Computed values

According to GGA-PBEsol, InGaP2 (space group P-4m2) (on the lattice of InAlP2) has an electron effective mass of 0.08 m_e. In the lab, InGaP2 (alloy, F-43m) shows an electron mass of 0.092 m_e (film, optically detected cyclotron resonance).

At the optB88-vdW level, Zr3Sn3N8 (space group Imm2, orthorhombic) shows an electron effective mass of 0.22 m_e.

According to GGA-PBE, SnGe2SiO8 (space group Cmm2, orthorhombic) has an electron effective mass of 0.23 m_e.

At the GGA-PBEsol level, SiGeO4 (space group P21/c) (+0.75% biaxial strain in the (001) plane) shows an electron effective mass of 0.35 m_e.

At the GGA-PBE level, Li3CaMnAs3 (space group R-3, rhombohedral) (remark: doubtful) shows an electron effective mass of 1.34 m_e.

At the DFT-LDA level, CeOS (space group F-43m, cubic) (remark: doubtful) shows an electron effective mass of 3.13 m_e.

According to DFT-LDA, In2SeS (space group P-6m2, hexagonal) has an electron effective mass of 0.09 m_e.

At the PBE+D3(BJ) level, Ag4FCl3 (space group P4/mmm, tetragonal) shows an electron effective mass of 0.29 m_e.